Task: estimate the hybrid DFT (HSE06) result for FeB-type titanium monosilicide [Pnma, no. 62] ((100) plane strained biaxially by -0.8%).
Answer: volume 14.4 Å³ per atom

Q: What does PET-OMAD-S (machine-learned potential) give for MgTi₅ [P-6m2, no. 187]?
A: The volume is 17.4 Å³ per atom.

Task: estimate the r2SCAN+D3(BJ)-ATM result for ordered In₁.₅Ga₀.₅O₃ [R3, no. 146].
Answer: volume 11.8 Å³ per atom

Task: estimate the hybrid DFT (HSE06) result for WNi8 [I4/mmm].
Answer: volume 10.9 Å³ per atom

Task: estimate the DFT (PBEsol) result for ordered Mg₀.₇₅Zn₀.₂₅S [Cmmm, no. 65].
Answer: volume 17.0 Å³ per atom

Task: estimate the SG4 result for Nb₂RhV [P4/mmm, no. 123] ((001) plane strained biaxially by +4.5%).
Answer: volume 16.1 Å³ per atom

Q: What does BEEF-vdW give for YAlO3 [Pnma] (at 3 GPa)?
A: The volume is 10.3 Å³ per atom.
When YAlO3 (P63/mmc) at ambient pressure is measured, the volume is 12.34 Å³/atom (diffraction).

Task: estimate the DFT (r2SCAN) result for I₅LaSr [C2/c, no. 15].
Answer: volume 39.8 Å³ per atom

Q: What does DFT (PBEsol) give for KBaBi [F-43m]?
A: The volume is 47.0 Å³ per atom.

Task: estimate the HISS result for AgAuZn₂Zr₂ [P-6m2, no. 187] (at 7.5 gigapascals).
Answer: volume 16.8 Å³ per atom

Q: What does MACE-MPA-0 (machine-learned potential) give for Al₃Ir₂Rh [Cmmm, no. 65] ((001) plane strained biaxially by +1%)?
A: The volume is 13.7 Å³ per atom.

Task: estimate the DFT (PBEsol) result for tungsten digermanide [I4/mmm, no. 139] ((001) plane strained biaxially by +2%).
Answer: volume 15.4 Å³ per atom

Task: estimate the HSE12s+SOC result for AgBaSi [P6₃/mmc, no. 194].
Answer: volume 28.4 Å³ per atom

Task: estimate the DFT (r2SCAN) result for GePV [P4/nmm, no. 129].
Answer: volume 14.2 Å³ per atom

Task: estimate the DFT (r2SCAN) result for InNb₆Sn [Pm-3, no. 200].
Answer: volume 18.7 Å³ per atom

Q: What does PET-MAD-S 1.6 (machine-learned potential) give for AlAs₇In₆ [I-4m2, no. 119]?
A: The volume is 27.5 Å³ per atom.

Task: estimate the SevenNet-l3i5 (machine-learned potential) result for elpasolite Rb2KGaF6 [Fm-3m].
Answer: volume 18.0 Å³ per atom

Q: What does DFT (PBEsol) give for rocksalt yttrium monosulphide [Fm-3m, no. 225]?
A: The volume is 20.3 Å³ per atom.
In experiments on YS (Fm-3m), the volume is 20.65 Å³/atom (diffraction).

Task: estimate the hybrid DFT (HSE06) result for La₆MnN₂Zn [I4/mmm, no. 139] ((110) plane strained biaxially by +1.2%) (remark: doubtful).
Answer: volume 25.9 Å³ per atom

Task: estimate the DFT (PBEsol) result for RhScZn₂ [I4/mmm, no. 139].
Answer: volume 14.9 Å³ per atom

Q: What does MS0 give for NbNi₂TiZn₂ [P-3m1, no. 164]?
A: The volume is 13.2 Å³ per atom.

Task: estimate the MACE-MPA-0 (machine-learned potential) result for Hg₇S₅SeTe [R3m, no. 160].
Answer: volume 23.3 Å³ per atom

Q: What does PET-OMat-S (machine-learned potential) give for CeCuGe [P6₃/mmc, no. 194] ((0001) plane strained biaxially by -1.6%)?
A: The volume is 20.4 Å³ per atom.
Measurements on unstrained CeCuGe (P63/mmc) find a volume of 20.97 Å³/atom (diffraction).

Q: What does hybrid DFT (HSE06) give for Hg₅MgS₄Te₂ [P3m1, no. 156]?
A: The volume is 28.4 Å³ per atom.